Calculated properties

At the GGA-PBEsol level, Li2BiSbO6 (R3) (-0.8% biaxial strain in the (0001) plane) (remark: doubtful) shows a hole effective mass (harmonic mean over directions) of 3.228 m_0.
At the PET-OMAD-S (machine-learned potential) level, IrPtSi2 (P21/m, monoclinic) (-1.5% equibiaxial strain in (001)) shows a strain energy of 7.190 meV per atom and an average in-plane normal stress (+ tensile, − compressive) of -5.486 GPa.
According to HSEsol, ordered In0.5Ga0.5N (P3m1, trigonal) has a calculated bandgap of 1.39 eV. Experiment gives In0.5Ga0.5N (alloy, wurtzite, P63mc) a band gap of 1.75 eV (film, 295 K, optical absorption).
According to GGA-PBE, Hf3ZrO8 (P-1) has a m_e* of 0.92 m_0.
At the GGA-PBEsol level, rosiaite (O6PbSb2) shows a volume per atom of 14.7 Å³/atom. Experimentally, O6PbSb2 (P-31m) has a volume of 14.54 Å³/atom (diffraction).
At the revPBE level, Pb2InNbO6 (Amm2) shows a m_e* of 0.81 m_0.
According to GFN1-xTB (tight binding), AlB4N5 (R3m, rhombohedral) (-2% equibiaxial strain in (10-10)) (remark: doubtful) has a hole effective mass (harmonic mean over directions) of 2.803 m_0.
At the r2SCAN meta-GGA level, defect chalcopyrite Ga2HgSe4 shows a volume per atom of 26.2 Å³/atom.
At the GGA-PBE level, GeSi5 (P3m1) shows a B_0 of 84 GPa.
At the GGA-PBE level, Pb3Se2Sn2Te3 (I4mm, tetragonal) (at a pressure of 2 GPa) shows a cell parameter a of 4.443 Å, a length of lattice vector c of 31.45 Å, a ρ of 7.488 g/cm3, a mean nearest-neighbour (NN) spacing of 3.056 Å, a distance from lead to the closest atom in its first coordination shell of 2.970 Å and a longest center-to-vertex distance in the Pb coordination polyhedron of 3.369 Å.
At the HSE06@PBE level, ordered WS0.75Se1.25 (P3m1, trigonal) (under uniaxial strain of +0.75% in the [0001] direction) shows a calculated minimum direct band gap of 1.419 eV.
According to rev-vdW-DF2, ordered W0.5Mo0.5S1.75Se0.25 (Pm, monoclinic) (remark: doubtful: it includes the strain energy of another functional's geometry) has an E_form of -0.97 eV/atom.